Computed values

DFT-HSE06 gives a (100)-oriented surface of monoclinic FeIr2 (C2/m, #12) (slab thickness = 9.3 Å) (remark: not the ground state; doubtful: it includes the strain energy of another functional's geometry) a surface energy of 2.72 J/m². DFT-r2SCAN predicts that K at the Ca position (K_Ca) in cubic calcium fluoride (25% K-doped) has a net spin moment of the cell of 1 μB and a largest spin moment on one atom of 0.129 μB. MACE-MPA-0 (machine-learned potential) predicts that monoclinic Pd8Au3 (C2/m, #12) has a shear modulus (Hill average) of 45.04 GPa, a Young's modulus (Hill average) of 122.5 GPa, a Poisson's ratio (Hill average) of 0.359, a longitudinal speed of sound in a polycrystal of 3.911 km/s, a transverse speed of sound in a polycrystal of 1.832 km/s and an elastic Debye temperature of 242.5 K. DFT-PBEsol predicts that a nanosheet of orthorhombic germanium(II) oxide (GeO) (Pca21, #29) (N = 2 layers) has an electron affinity of 3.04 eV. rVV10 gives Pb substituting for Cu in CuAu-ordered CuAlSe2 (P-4m2) (1 in 8) a calculated widest gap near the Fermi level of 0.771 eV and a calculated gap between filled and empty levels of 0.000 eV. In the lab, undoped CuAlSe2 (I-42d) shows a band gap of 2.67 eV (295 K). DFT-PBEsol gives rhombohedral Co4Se3S5 (R3, #146) a density of states within about 0.4 eV of the Fermi level of 0.727 states/eV per atom and an energy of mixing from CoS2 and CoSe2 in the Pa-3 structure of 19.16 meV/atom. DFT-PBEsol predicts that Zn2SeTe (I-42d) has a formation energy of -0.52 eV per atom. MACE-MPA-0 (machine-learned potential) gives a neutral Pt vacancy in RhCo6Pt (P4/mmm) (32-atom cell, from the pure elements) a formation energy of 2.25 eV. DFT-PBEsol gives a neutral O interstitial (O_i) in monoclinic Li3LuBr6 (C2, #5) (50-atom simulation cell, with respect to the elemental phases) a formation energy of 0.03 eV. PBE0 gives rhombohedral RbK2LaI6 (R3, #146) a calculated widest gap near the Fermi level of 5.487 eV and a calculated gap between filled and empty levels of 5.487 eV. SCAN+rVV10 predicts that Ge substituting for Al in Mg6GaAl (P4/mmm) (1 in 4) has a density of states within about 0.4 eV of the Fermi level of 0.385 states/eV per atom. DFT-r2SCAN gives a (010)-oriented surface of orthorhombic Ta2Ni5 (Ibam, #72) (slab thickness = 10.9 Å) a surface energy of 2.57 J/m². DFT-PBEsol predicts that a (10-10)-oriented surface of rhombohedral AuCrTe2 (R-3m, #166) (slab thickness = 10.3 Å) has a calculated band gap of 0.00 eV. vdW-DF3-opt2 predicts that a (001)-oriented surface of monoclinic MgIn2 (C2/c, #15) (slab thickness = 13.7 Å) has a work function of 4.05 eV. M11 predicts that a neutral Zr monovacancy (V_Zr) (4-fold site) in tetragonal Zr3SiO8 (I-42m, #121) (cell size N_atoms = 24) has a calculated gap between filled and empty levels of 7.914 eV, a net spin moment of the cell of 4 μB and a largest spin moment on one atom of 0.719 μB. DFT-PBEsol predicts that Ga substituting for In (site 1 of 3) in ScInN2 (Pm) (1 in 6) has a substitution energy of -0.41 eV. DFT-r2SCAN predicts that rhombohedral Ba4Si5Ge3 (R3, #146) (remark: doubtful: the gap is so narrow that the bands may be inverted) has an electron effective mass of 0.45 electron masses. AM05 predicts that Si substituting for Sn in VPd9Sn2 (P4/mmm) (1 in 4) (remark: doubtful) has a net spin moment of the cell of 1.722 μB. DFT-HSE06 predicts that a (110)-oriented surface of cubic IrPdCuGa (F-43m, #216) (slab thickness = 10.6 Å) has a calculated band gap of 0.00 eV. DFT-r2SCAN gives vanadium at the Nb position in hexagonal NbMoRuC (P-6m2, #187) (substitution level 1/8) a substitution energy of -0.19 eV. DFT-PBEsol predicts that the (010) surface of HgTl2SnI4 (C2/m) (9.3 Å film) has a surface energy of 0.16 J/m². DFT-r2SCAN predicts that Sn substituting for Ti in BaTiO3 (Amm2) (1 in 8) has a lattice constant a of 3.989 Å, a lattice constant b of 5.726 Å, a lattice constant c of 5.747 Å, a mean distance from the doped site to its 6 nearest neighbours of 2.075 Å and a change in volume per atom of 0.797 %. DFT-r2SCAN gives a (100)-cut slab of gadolinium vanadate (GdVO4) (~7 Å thick, outermost O replaced by S) a magnetic moment of 1.17 μB per atom. DFT-PBEsol gives monoclinic NaLiZnO2 (C2/m, #12) a volume of 11.5 Å³ per atom.